formula & space group & case & functional & remark & result & observed \\
\hline
AlNi4U & F-43m & - & hybrid DFT (HSE06) & - & DOS within ~0.4 eV of E_F 0.694 states/eV per atom & - \\
Cu4PdY5 & P4/mmm & - & hybrid DFT (HSE06) & - & theoretical band gap 0.0 eV & - \\
InSbSe3 & - & Hg substituting for In (Hg(In)) in a sheet, 1 out of 4 & TPSS & doubtful: it includes the strain energy of another functional's geometry & substitution energy E_sub 1.3 eV & - \\
Gd2Ge2O7 & P1 & Sn substituting for Ge (Sn(Ge)) (site 4 of 4), 1 out of 8 & MACE-MPA-0 (machine-learned potential) & - & substitution energy E_sub 1.4 eV & - \\
Mg2Y2AgAu3 & I4mm & - & DFT-PBEsol & - & longitudinal wave velocity of the polycrystalline aggregate 3.610 km s⁻¹; polycrystalline shear wave velocity 1.818 km s⁻¹; elastic-constant Debye temperature T_D 223.3 K & - \\
Cu3Au-type Pt3Ti & - & W substituting for Ti (W(Ti)), 1 out of 8 & DFT-PBEsol & doubtful & DOS within ~0.4 eV of E_F 0.933 states/eV per atom & - \\
Sc5LuSe4S4 & P-1 & - & DFT-PBEsol & - & average volume per atom 21 Å³ per atom & - \\
rock-salt SrO & Fm-3m & Br substituting for O, 1 in 16 & optPBE-vdW & doubtful: the moment doesn't fit the electron count, so bands are partly filled on this k-mesh & theoretical widest gap in the density of states around E_F 3.111 eV; theoretical energy separation between the highest filled and lowest empty states 0.000 eV & undoped SrO (Fm-3m): band gap = 5.77 eV \\
Pb5Ge3O11 & P3 & Bi substituting for Pb (Bi(Pb)) (site 7 of 9), 1 out of 15 & hybrid DFT (HSE06) & doubtful: it includes the strain energy of another functional's geometry & substitution energy E_sub 2.1 eV & - \\
Sr6CSeCl6 & P4/mmm & neutral C-on-Cl antisite defect (C(Cl)) (site 1 of 3), cell size N_atoms = 28 & DFT (r2SCAN) & - & mean outward relaxation of the nearest neighbours around the defect -0.239 Å; maximum host-atom displacement 0.548 Å & - \\
PdMo2Hf3 & Cmmm & - & DFT (LDA) & doubtful: it includes the strain energy of another functional's geometry & E_f -0.3 eV/atom & - \\
orthorhombic SrSnO3 & Pnma & - & hybrid DFT (HSE06) & - & theoretical widest gap in the density of states around E_F 3.554 eV; theoretical energy separation between the highest filled and lowest empty states 3.554 eV & band gap = 3.88 eV (powder, optical absorption edge) \\